Calculated properties

Within PBEsol, PuNi5 in P6/mmm, no. 191 is found to have a density of states within about 0.2 eV of the Fermi level of 2.231 states/eV per atom, a spin polarisation near the Fermi level of 81.00 % and a largest spin moment on one atom of 4.772 μB.
In the lab, unstrained URe2 (P63/mmc) shows a volume of 18.24 Å³/atom (diffraction). hexagonal URe2 (+3% strain applied along the [0001] axis) was studied in r²SCAN, where its volume equals 18.0 Å³ per atom.
Ti8Mn3Ag in P4/mmm, no. 123 was studied in PET-OMat-S (machine-learned potential), where its volume equals 15.3 Å³ per atom.
AuAg2Sn4 in C2/m (+3% biaxial strain in the (001) plane) was studied in r²SCAN, where its calculated band gap equals 0.00 eV.
Within LDA, LaMnTiSi2 in I-4m2, no. 119 is found to have a lowest optical phonon at the zone centre (negative if imaginary) of 150.3 cm⁻¹.
TiNb2Mn3 in P4/mmm, no. 123 (+3.6% [001] uniaxial strain, lateral dimensions fixed) was studied in PBEsol, where its largest spin moment on one atom equals 0.000 μB, its energy relative to the unstrained cell equals 20.27 meV/atom and its uniaxial stress, positive in tension equals 13.41 GPa.
Mn2HfWO8 in Cmmm was studied in MACE-MPA-0 (machine-learned potential), where its shear modulus (Hill average) equals 73.65 GPa, its Young's modulus (Hill average) equals 192.3 GPa, its Poisson's ratio (Hill average) equals 0.306, its longitudinal speed of sound in a polycrystal equals 6.166 km/s, its transverse speed of sound in a polycrystal equals 3.263 km/s and its elastic Debye temperature equals 474.2 K.
Within PET-OMAD-S (machine-learned potential), Ga4AlAs2Sb3 in Imm2, no. 44 (under biaxial strain of +2% in the (100) plane) is found to have an energy relative to the unstrained cell of 7.083 meV/atom and a mean in-plane stress, positive in tension of 2.163 GPa.
Within r²SCAN, Nb4Ru4CN3 in P-1, no. 2 is found to have an energy of formation of -0.62 eV per atom.
CsBaAs in P-62m, no. 189 was studied in LDA (remark: doubtful: it includes the strain energy of another functional's geometry), where its energy of formation equals -0.63 eV per atom.
Within HSEsol, Sc3Al in Pm-3m, no. 221 is found to have a density of states within about 0.2 eV of the Fermi level of 1.080 states/eV per atom, a mean Fermi velocity of 3.361 10⁵ m/s, a shear modulus (Hill average) of 47.31 GPa, a Young's modulus (Hill average) of 115.3 GPa, an elastic constant C11 of 114.2 GPa and an elastic constant C12 of 45.15 GPa.
Within PET-OMat-S (machine-learned potential), CuAuIn in Imma, no. 74 is found to have a volume of 19.7 Å³ per atom.